hexagonal MoS2Se2W [P-6m2, #187] was studied in PBE+D3(BJ), where its K0 equals 60 GPa. Within r2SCAN, hexagonal MoSe4Sn [P-6m2, #187] (under biaxial strain of +2.25% in the (0001) plane) is found to have a calculated band-gap energy of 0.0 eV. Pb3O4 [P42/mbc] (+2% uniaxial strain along [100], other dimensions held) was studied in PBE, where its calculated band-gap energy equals 1.1 eV. In the lab, unstrained Pb3O4 (P42/mbc) shows a band gap of 2.1 eV (powder, optical). hexagonal La8Te [P-62m, #189] (under biaxial strain of +1.5% in the (11-20) plane) was studied in PBEsol, where its atomic volume equals 34 Å3/atom. An isolated sheet of S4SnZr was studied in PBE, where its calculated minimum direct band gap equals 0.863 eV. RhCu2Al6 [C2/m] (-2% uniaxial strain along [100]) was studied in PBE, where its atomic volume equals 17 Å3/atom. monoclinic AsVZn [C2, #5] was studied in r2SCAN (remark: doubtful: it includes the strain energy of another functional's geometry), where its ΔHf equals -0.1 eV/atom. An isolated sheet of NbReS6W (strained +3.6% along both in-plane axes) was studied in HSE06@PBE, where its electron affinity equals 4.6 eV. Within SevenNet-l3i5 (machine-learned potential), orthorhombic CdIn8Pd [C222, #21] is found to have an atomic volume of 26 Å3/atom. An isolated sheet of CeTe3 (strained -1% along both in-plane axes) was studied in r²SCAN+rVV10 (remark: doubtful), where its net magnetic moment μ equals 0.2 μ_B/atom. Within PET-OMat-S (machine-learned potential), SrCa3Si8 [C222] (-3.6% uniaxial strain along [010]) is found to have a strain energy of 14.28 meV/atom and a tension-positive uniaxial stress of -5.976 GPa. CdI2-type HfSe2 was studied in PBE+D3(BJ), where its atomic volume equals 24 Å3/atom.